As1 Na5 O4 Te1 (space group P4/nmm, tetragonal); HSE06; heat of formation -1.55 eV atom⁻¹
Ba2YHfO6 (space group Fm-3m), V substituting for Hf, 1 in 4; PBEsol; substitution energy 1.09 eV
Co2AlSi2 (space group P-3m1), Sb substituting for Si, 1 in 18; PET-MAD-S 1.6 (machine-learned potential); substitution energy 1.84 eV
silica (space group P6_322, hexagonal), iron at the silicon position (FeSi), 1 in 12; r²SCAN; cell length a 5.050 Å; c-axis lattice parameter 8.671 Å; average distance from the impurity site to the 4 nearest atoms 1.784 Å; relative change in volume per atom 1.289 %
LiPoO2Br (space group P21/m), (001) surface, 7.2 Å film; HISS (remark: doubtful: it includes the strain energy of another functional's geometry); specific surface energy 0.87 J m-2
ordered Sr0.5Ca0.5AuGa (space group P-3m1, trigonal), (11-20) face, 6.8 Å film; r2SCAN+SOC; calculated energy band gap 0.00 eV
Co2 Sc2 Si1 (space group Immm, orthorhombic), (100) face, 5.6 Å film; HSE06; DOS near E_F (about ±0.2 eV) 0.463 states/eV per atom
Bi1 Cl6 Li2 Rb1 (space group R-3, rhombohedral), antimony at the bismuth position (SbBi), 1 in 4; r2SCAN+rVV10 (remark: doubtful: it includes the strain energy of another functional's geometry); substitution energy 0.75 eV
Ge6 S1 Se1 Te4 (space group Pm, monoclinic), gallium at the germanium position (GaGe) (next to 1 S and 5 Te), 1 in 24; vdW-DF2 (remark: doubtful: it relaxed to a cell whose proportions differ from the given one's by over 8%); substitution energy -0.02 eV
Sb1 Se8 V4 (space group F-43m, cubic), (001) face, 10.2 Å film; HSE06; calculated energy band gap 0.00 eV
SnGe3SeSTe2 (space group Pm); PET-OMat-S (machine-learned potential); heat of formation -0.20 eV atom⁻¹
Fe2 Ge1 P1 Y1 (space group I4mm, tetragonal), (100) face, 5.8 Å film; LDA (remark: doubtful); specific surface energy 2.52 J m-2
cadmium oxide (space group P6_3/m, hexagonal), (0001) face, 7.4 Å film; r2SCAN+D3(BJ); CBM depth below vacuum 4.59 eV
Ag6 Al1 (space group R-3, rhombohedral); HISS; DOS near E_F (about ±0.4 eV) 0.235 states/eV per atom
In1 O3 Sb1 (space group R3c, rhombohedral); MACE-MPA-0 (machine-learned potential); mean atomic volume 16.0 Å^3/atom
C3 Hf2 Zr2 (space group P-1, triclinic), (001) face, 11.2 Å film; MS-B86bl; DOS near E_F (about ±0.2 eV) 0.625 states/eV per atom
YbZnSn (space group P63mc), (11-20) surface, 9.2 Å film; HSE06 (remark: doubtful: it includes the strain energy of another functional's geometry); specific surface energy 0.96 J m-2
S1 Se3 Sn1 Zr1 (space group Pm, monoclinic), 2D sheet, 1 layer; r2SCAN+D3(BJ) (remark: doubtful); CBM depth below vacuum 5.26 eV
Ca1 Ir1 Ta1 (space group P4/nmm, tetragonal); PET-MAD-S 1.6 (machine-learned potential); B_0 83 GPa
Co3 Ni1 S4 Se4 (space group C2/m, monoclinic); PET-OMat-S (machine-learned potential) (remark: doubtful: it includes the strain energy of another functional's geometry); heat of formation -0.29 eV atom⁻¹
Ag4 Cu1 (space group Cmcm, orthorhombic); PBEsol; heat of formation 0.06 eV atom⁻¹
Cl5 Fr2 O1 Ta1 (space group I4mm, tetragonal), tellurium at the chlorine position (TeCl) (site 2 of 2), 1 in 20; HSE06; calculated largest energy gap near the Fermi level 1.745 eV; calculated highest occupied to lowest unoccupied eigenvalue gap 1.745 eV; total spin moment per cell 1 μB; maximum site-projected spin moment 0.535 μB
Ge1 Li2 S4 Zn1 (space group Fmm2, orthorhombic); PET-MAD-S 1.6 (machine-learned potential); mean atomic volume 19.7 Å^3/atom [experiment: Ge1 Li2 S4 Zn1 (Pc): volume 19.84 Å³/atom (296 K, diffraction)]
Sr3Pt4Ge2 (space group C2/m), Ba substituting for Sr (12-fold site), 1 in 9; HSE03; DOS near E_F (about ±0.4 eV) 0.369 states/eV per atom